Simulation summary

compound, space group, theory, V/N [Å3/atom], expt.
La3 Se3 Sn1, "P4/nmm, #129", r2SCAN+rVV10, 28, -
La3PtAu2As3, P-6m2, r2SCAN, 24, -
B2 Mo2 V1, "P4/mbm, #127", r2SCAN, 11, -
As1 Cs3, "Fm-3m, #225", r2SCAN, 43, "As1 Cs3 (P63cm): volume 46.77 Å³/atom (293 K, diffraction)"